According to DFT-HSE06, YCdInO4 in R3m has a calculated band gap of 2.45 eV.
According to PET-OMat-S (machine-learned potential), AuCuLu10 in I4/mmm, #139 has a bulk modulus B0 of 49 GPa.
At the DFT (LDA) level, Al2MgSe4 in I-4, #82 shows a volume per atom of 24.2 Å³/atom.
At the LDA+SOC level, β-Sn in I41/amd (+0.5% uniaxial strain along [001]) shows a density of electronic states g(E) within roughly 0.2 eV on either side of the Fermi level of 0.460 states/eV per atom, a mean Fermi velocity ⟨vF⟩ of 12.60 10⁵ m/s, an E(ε) − E(0) of 0.121 meV/atom and an axial stress under uniaxial loading (tensile positive) of 0.389 GPa.
According to PBEsol+DMFT, RuLuNaH6 in F-43m, #216 ([110]–[001] shear strain: +4.5%) has a largest screened d-shell local moment in the paramagnetic phase of 0.050 μB and a largest unscreened (instantaneous) d-shell local moment of 1.280 μB.
According to DFT (LDA), Hg2CdSSe2 in Cmc2_1, #36 (remark: doubtful: it includes the strain energy of another functional's geometry) has a formation enthalpy of -0.32 eV/atom.
According to DFT (LDA), Sn2ReTiS8 in C2/m, #12 has a density of electronic states g(E) within roughly 0.4 eV on either side of the Fermi level of 0.462 states/eV per atom.
At the DFT-PBEsol level, BiAgLi2F6 in R3, #146 (remark: doubtful) shows a reciprocal of the direction-averaged inverse hole effective mass of 6.506 mₑ.
According to r²SCAN+rVV10, Ga2Co3Ge2 in Immm, #71 has a density of electronic states g(E) within roughly 0.2 eV on either side of the Fermi level of 0.465 states/eV per atom.
At the rev-vdW-DF2 level, GeS2 (germanium disulfide) in I-42d, #122 (biaxial ε∥ = -1.2%, (110) plane) (remark: doubtful: it relaxed to a cell whose proportions differ from the given one's by over 8%) shows an E(ε) − E(0) of 1.166 meV/atom and an avg. in-plane stress (+ = tension) of -0.671 GPa.
According to DFT-PBEsol, PbGe2 in Imm2, #44 has a volume per atom of 28.4 Å³/atom.
At the DFT-PBEsol level, SnAgPdBaGe in Imm2, #44 shows a volume per atom of 23.2 Å³/atom.
At the DFT-HSE06 level, BaSrS2O6 in R-3 (on the lattice of BaSrSe2O6) shows a calculated smallest direct gap of 5.932 eV.
At the DFT-r2SCAN level, EuMnSbF in Pmmn (at 3 GPa) shows a lowest Γ-point phonon frequency excluding acoustic modes (imaginary reported as negative) of 74.20 cm-1.
According to HSE06+D3(BJ), Au4H4SeS3 in Cm, #8 ((100) biaxial strain, ε∥ = -2.4%, ε⊥ = 0) has a calculated smallest direct gap of 2.059 eV.
At the DFT-PBEsol level, InCuSSe in I2_12_12_1, #24 (uniaxial strain ∥ [001]: -2.25%) (remark: without LO-TO splitting) shows an ω_max(Γ) of 299 cm-1.
According to LAK, RhMo in P-6m2, #187 (using the RuRh cell parameters) has a density of electronic states g(E) within roughly 0.2 eV on either side of the Fermi level of 0.863 states/eV per atom and a mean Fermi velocity ⟨vF⟩ of 5.087 10⁵ m/s.
At the OFR2 level, Ta2AlCo5 in C222 shows a total magnetic moment per atom of 0.31 μB per atom.
According to PET-OMAD-S (machine-learned potential), SnZr6Ag in P-6m2, #187 has a Hill-averaged shear modulus GH of 32.83 GPa, a polycrystalline Young's modulus (Hill) of 88.90 GPa, a C11 of 143.6 GPa, a C12 of 92.83 GPa, a C13 of 68.63 GPa and a C33 of 165.3 GPa.
At the PBE0 level, CrYF6 in R-3, #148 (biaxial ε∥ = -1.5%, (0001) plane) shows a calculated band gap of 6.61 eV.
According to r²SCAN+SOC, AlTi2C MAX phase has a formation enthalpy of -0.83 eV/atom.
According to DFT-HSE06, C15 Cr2Nb (uniaxial strain ∥ [110]: -2.4%) has a calculated band gap of 0.00 eV.
According to PET-MAD-S 1.6 (machine-learned potential), Ta2Ti2C3 in R3m (remark: doubtful: the cell is unstable against strain in DFT) has a Hill-averaged shear modulus GH of 104.9 GPa, a polycrystalline Young's modulus (Hill) of 269.8 GPa, a C11 of 400.6 GPa, a C12 of 126.2 GPa, a C13 of 113.1 GPa and a C33 of 383.6 GPa.
According to DFT-r2SCAN, SnTi4AgC2 in P-6m2, #187 (using the MgTi4SnC2 cell parameters) has a density of electronic states g(E) within roughly 0.2 eV on either side of the Fermi level of 0.584 states/eV per atom.
At the MS-PBEl level, InVHfC in P-3m1, #164 (using the TiVInC cell parameters) shows a density of electronic states g(E) within roughly 0.2 eV on either side of the Fermi level of 0.572 states/eV per atom.
According to DFT-PBEsol, PtIn2 in Fm-3m (+0.75% uniaxial strain along [110]) has a volume per atom of 21.6 Å³/atom. Measurements on unstrained PtIn2 (Fm-3m) find a volume of 21.37 Å³/atom (diffraction).
At the PET-OMAD-S (machine-learned potential) level, Al2BeSiN4 in I-42m, #121 shows a bulk modulus B0 of 204 GPa.
At the vdW-DF-cx level, LiO8 in F222, #22 shows a volume per atom of 10.0 Å³/atom.
According to PBEsol+SOC, rhombohedral gadolinium oxyfluoride has a highest spin magnetic moment among all atomic sites of 6.743 μB and a largest orbital moment magnitude on any atom of 0.016 μB.
According to DFT-r2SCAN, RhFe2 in Fd-3m, #227 (remark: without LO-TO splitting) has an ω_max(Γ) of 477 cm-1.
According to rSCAN, SnGe3Pb8 in P3m1, #156 (remark: doubtful: it includes the strain energy of another functional's geometry) has a formation enthalpy of 0.20 eV/atom.
At the DFT-r2SCAN level, B5N4As in I-4, #82 shows a lowest Γ-point phonon frequency excluding acoustic modes (imaginary reported as negative) of 386.9 cm-1, a κl,avg (300 K) of 80.45 W/m·K, a basal-plane (⊥ c) lattice thermal conductivity at room temperature of 78.94 W/m·K, a κph ∥ c at room temperature of 83.47 W/m·K and a Tr(κL)/3 at room temperature with zero isotopic mass variance of 86.12 W/m·K.